DFT results

We ran PBEsol on the strontium lead zirconium oxide SrPbZr2O6 (space group I-42m) and found that its volume is 13.8 Å3/atom. When zirconium(IV) chloride (space group P2/c) is calculated with PET-OMat-S+D3(BJ) (machine-learned potential), the volume is 27.7 Å3/atom. Experiment gives ZrCl4 (P2/c) a volume of 27.82 Å³/atom (diffraction). We ran LDA on the magnesium platinum oxide Mg2PtO4 (space group Imma) (-1.5% uniaxial deformation along [001]) and found that its calculated direct gap E_g,dir is 1.124 eV. We ran r²SCAN on Al2NP (space group R3m) (-0.5% uniaxial deformation along [1-100]) and found that its volume is 14.9 Å3/atom.